crystal, symmetry, case, method, volume [Å³ per atom], experiment
Ru₄MnGe₃, #139, -, PBEsol, 13.3, -
RuCo2NiAl2, P3m1, -, HSE06, 12.3, -
Al₂FeSr, #11, -, PBEsol, 20.6, -
Mg₃BN₃, #123, (100) plane strained biaxially by +1.5%, PET-MAD-S 1.6 (machine-learned potential), 11.0, unstrained Mg3BN3 (P63/mmc): volume = 12.46 Å³/atom (diffraction)
In₂Pt₃CuCe₄, #38, -, PET-OMat-S (machine-learned potential), 23.1, -
FeNa₂O₄, #63, -, PBEsol, 13.6, -
CaYSe2, P4/mmm, -, r2SCAN, 24.7, -
FePd7, Fm-3m, +2.25% biaxial strain in the (110) plane, PBEsol, 14.7, -
Pt₃CrY₂Si₄, #115, -, SevenNet-l3i5 (machine-learned potential), 17.2, -
Bi2WO6, Aea2, +2% biaxial strain in the (100) plane, MACE-MPA-0 (machine-learned potential), 15.0, "unstrained Bi2WO6 (Pca21): volume = 13.53 Å³/atom (296 K, diffraction)"
TaGaSrO₅, #15, uniaxial strain ε = +0.75% along [010], PBEsol, 13.7, -
ZrTe₅, #63, uniaxial strain ε = -1.5% along [001], PET-MAD-S 1.6+D3(BJ) (machine-learned potential), 33.0, -